Calculated properties

PBEsol+D3(BJ) run on digallium pentatelluride (space group I4/m, tetragonal) finished: calculated band gap = 0.93 eV; vs experiment: Ga2Te5 (I4/m): smallest direct gap = 1.36 eV (film, optical absorption corrected for scattering)
PET-OMat-S (machine-learned potential) run on La2CoSn (space group R3m, rhombohedral) (remark: without LO-TO splitting) finished: highest zone-center phonon frequency = 188 cm-1
MACE-MPA-0 (machine-learned potential) run on TiVW2N4 (space group Pmm2) finished: bulk modulus = 401 GPa
DFT-r2SCAN run on AlBiO4 (space group Cmmm) (remark: without LO-TO splitting) finished: highest zone-center phonon frequency = 721 cm-1
PET-MAD-S 1.6+D3(BJ) (machine-learned potential) run on MgHgZn2S4 (space group R3m, rhombohedral), -1.2% biaxial strain in the (0001) plane finished: volume = 21.2 Å³/atom
MACE-MPA-0 (machine-learned potential) run on MgTa2Se6 (space group Imm2, orthorhombic) (remark: without LO-TO splitting) finished: highest zone-center phonon frequency = 251 cm-1
MACE-MPA-0+D3(BJ) (machine-learned potential) run on RbBe4As3 (space group P4/mmm, tetragonal) finished: bulk modulus = 47 GPa
PBEsol+SOC run on Ba2IrZnO6 (space group Fm-3m, cubic), at 6 GPa (remark: not the ground state) finished: net magnetic moment = 0.00 μB/atom
DFT-r2SCAN run on CuAgSn (space group P4/nmm, tetragonal), on the lattice of CuInSn finished: mean distance to the nearest neighbour = 2.749 Å, mean distance from the Ag site to its 4 nearest neighbours = 2.765 Å
HSEsol run on Ca2VN3 (space group C2/c, monoclinic) finished: lowest optical phonon at the zone centre (negative if imaginary) = -273.7 cm⁻¹
DFT-r2SCAN run on BiCuSeO (space group P4/nmm, tetragonal) (remark: without LO-TO splitting) finished: highest zone-center phonon frequency = 418 cm-1
DFT-r2SCAN run on TaNbAsP (space group Pc, monoclinic), +1% biaxial strain in the (010) plane finished: lattice constant a = 4.850 Å, lattice constant b = 4.774 Å, lattice constant c = 6.326 Å, density = 9.318 g/cm³, mean distance to the nearest neighbour = 2.567 Å, shortest distance from P to its first shell of neighbours = 2.558 Å
DFT-r2SCAN run on Mg3Cd5S5Te3 (space group P3m1, trigonal) finished: formation energy = -0.95 eV/atom
G0W0+BSE run on MgY2GeN4 (space group I-42m, tetragonal) finished: refractive index at 589 nm with excitons = 2.516
DFT-PBEsol run on BaRu2O6 (space group P-31m, trigonal) finished: volume = 14.5 Å³/atom
DFT-PBEsol run on L12 NbZn3 (space group Pm-3m) finished: density of states within about 0.2 eV of the Fermi level = 0.342 states/eV per atom, mean Fermi velocity = 5.520 10⁵ m/s